crystal; space group; case; method; remark; mean atomic volume [Å³ per atom]; experiment
monoclinic cadmium tin oxide (CdSn5O6); Cm, No. 8; -1.5% uniaxial strain along [100]; DFT-LDA; -; 16.5; -
rhombohedral scandium aluminate; R3c, No. 161; at 4 GPa; DFT (PBEsol); -; 9.5; ScAlO3 (Pnma) at ambient pressure: volume 9.30 Å³/atom (diffraction)
rhombohedral scandium yttrium aluminum nitride (ScY2Al2N5); R3m, No. 160; -; DFT (PBE); -; 14.5; -
cubic barium zirconium titanium oxide (Ba2ZrTiO6); Fm-3m, No. 225; -; DFT-LDA; -; 13.3; -
PbZrO3; Amm2; -1.5% biaxial strain in the (100) plane; DFT (PBEsol); -; 14.2; unstrained PbZrO3 (Amm2): volume 14.36 Å³/atom (diffraction)
hexagonal lanthanum oxysulfide; -; -; SevenNet-0 (machine-learned potential); -; 19.9; volume 19.70 Å³/atom (diffraction)
orthorhombic tungsten molybdenum oxide (W2MoO9); Cmmm, No. 65; -4.5% biaxial strain in the (001) plane; PET-OMat-S (machine-learned potential); -; 14.2; -
tetragonal lead calcium hafnium oxide (PbCaHf2O6); I-42m, No. 121; -; MACE-MPA-0 (machine-learned potential); -; 13.7; -
tetragonal tantalum titanium oxide (TaTiO4); P-42_1m, No. 113; -; DFT (PBEsol); -; 11.1; -
Ba2MnFeO6; P4/mmm; -; DFT (PBE); -; 12.5; -
cubic AlAg intermetallic; Pm-3m, No. 221; -; SCAN; -; 15.9; AlAg (R-3m): volume 17.18 Å³/atom (diffraction)
orthorhombic selenium monobromide; Aea2, No. 41; -; rev-vdW-DF2; doubtful; 28.6; volume 31.48 Å³/atom (diffraction)
orthorhombic HfZrGe2O8; Pmm2, No. 25; at 8 GPa; PET-MAD-S 1.6+D3(BJ) (machine-learned potential); -; 10.1; -
rhombohedral indium gallium cadmium oxide (InGaCdO4); R3m, No. 160; -; DFT-LDA; -; 12.5; -
orthorhombic lutetium niobium oxide (Lu3NbO7); Cmmm, No. 65; -; DFT (PBE); -; 13.3; -
orthorhombic tungsten chromium oxide (WCrO4); Cmmm, No. 65; +1% uniaxial strain along [001]; MACE-MPA-0 (machine-learned potential); doubtful: it relaxed to a cell whose proportions differ from the given one's by over 8%; 11.4; -
hexagonal Ga2TeSe; P6_3mc, No. 186; -; r2SCAN+D4; -; 27.6; -
tetragonal Ti2SiN4; I-42d, No. 122; -; PET-OMAD-S+D3(BJ) (machine-learned potential); -; 10.4; -
orthorhombic lead silicide (Pb2Si); Imm2, No. 44; -; DFT (PBE); -; 34.9; -
trigonal Fe2Ni3 intermetallic; P-3m1, No. 164; -; DFT (PBE); -; 11.3; -
tetragonal Cd2SSe; P4/mmm, No. 123; -; r2SCAN meta-GGA; -; 21.7; -
orthorhombic In2AlAsSb2; Imm2, No. 44; at 1.5 GPa; PET-OMAD-S (machine-learned potential); -; 29.4; -
rhombohedral indium gallium nitride (InGaN2); R3m, No. 160; +0.5% uniaxial strain along [0001]; DFT (PBEsol); -; 13.4; -
Si11C; Pm; -; DFT (PBE); -; 18.5; -